{"formula": "fluorite ZrO2", "case": "under 6 GPa pressure", "experimental value": "ZrO2 (Fm-3m) at ambient pressure: volume = 11.34 Å³/atom (diffraction)", "xc": "LDA", "volume [Å³/atom]": 10.4}
{"formula": "monoclinic ordered Al0.25In0.75N", "sg": "Cm", "xc": "PET-MAD-S 1.6 (machine-learned potential)", "formation energy [eV/atom]": -0.44}
{"formula": "cubic MnFeTi4O8", "sg": "F-43m", "xc": "PBEsol", "density of states within about 0.4 eV of the Fermi level [states/eV per atom]": 0.630, "spin polarisation near the Fermi level [%]": -36.69, "largest spin moment on one atom [μB]": 3.675}
{"formula": "CoNi2Si6", "sg": "Immm", "case": "-1.5% biaxial strain in the (001) plane", "xc": "r2SCAN", "volume [Å³/atom]": 12.5}
{"formula": "In8SnSiO16", "sg": "P-1", "case": "at 6 GPa", "xc": "PBE", "calculated band gap [eV]": 1.29}
{"formula": "Ga5PAs2Sb2", "sg": "R3m", "xc": "PET-OMAD-S (machine-learned potential)", "lowest optical phonon at the zone centre (negative if imaginary) [cm⁻¹]": 35.68}
{"formula": "hexagonal MnRuAs", "sg": "P-62m", "xc": "revPBE", "density of states within about 0.2 eV of the Fermi level [states/eV per atom]": 0.453, "spin polarisation near the Fermi level [%]": -37.25, "largest spin moment on one atom [μB]": 3.479}
{"formula": "monoclinic Ga3AlP2As2", "sg": "Cm", "case": "-1.5% strain applied along the [001] axis", "xc": "PBE+D3(BJ)", "volume [Å³/atom]": 21.6}
{"formula": "hcp Tc", "sg": "P63/mmc", "experimental value": "melting point = 2140 °C (hcp)", "xc": "PBEsol", "density of states within about 0.2 eV of the Fermi level [states/eV per atom]": 1.083, "mean Fermi velocity [10⁵ m/s]": 5.019, "melting point [K]": 2500}
{"formula": "rhombohedral ordered Ga0.75Al0.25N", "sg": "R-3m", "case": "-0.75% biaxial strain parallel to (0001)", "xc": "GFN1-xTB (tight binding)", "volume [Å³/atom]": 10.8}
{"formula": "orthorhombic PVO4", "sg": "Cmmm", "experimental value": "PVO4 (Cmcm): ordered moment = 0.8 μB (for V, 2 K, neutron powder diffraction)", "xc": "r2SCAN", "remark": "not the ground state", "density of states within about 0.2 eV of the Fermi level [states/eV per atom]": 0.180, "spin polarisation near the Fermi level [%]": 84.66, "largest spin moment on one atom [μB]": 1.466}
{"formula": "hexagonal PtPdSi", "sg": "P-62m", "xc": "PBE", "calculated band gap [eV]": 0.00}
{"formula": "GeSc2Se2Te2", "sg": "Pmm2", "case": "+1.5% biaxial strain in the (010) plane", "xc": "PBE", "energy relative to the unstrained cell [meV/atom]": 3.644, "mean in-plane stress, positive in tension [GPa]": 1.566}
{"formula": "monoclinic Ta4Co7Cu", "sg": "C2/m", "case": "+0.5% biaxial strain parallel to (100)", "xc": "MACE-MPA-0 (machine-learned potential)", "volume [Å³/atom]": 12.9}
{"formula": "Ta3W2Ru5", "sg": "P2/m", "case": "at 8 GPa", "xc": "PBE", "calculated band gap [eV]": 0.00}
{"formula": "InGa2Al2As5", "sg": "I-4m2", "case": "+3% biaxial strain in the (001) plane, other dimensions held", "xc": "revPBE", "energy relative to the unstrained cell [meV/atom]": 17.53, "mean in-plane stress, positive in tension [GPa]": 3.322}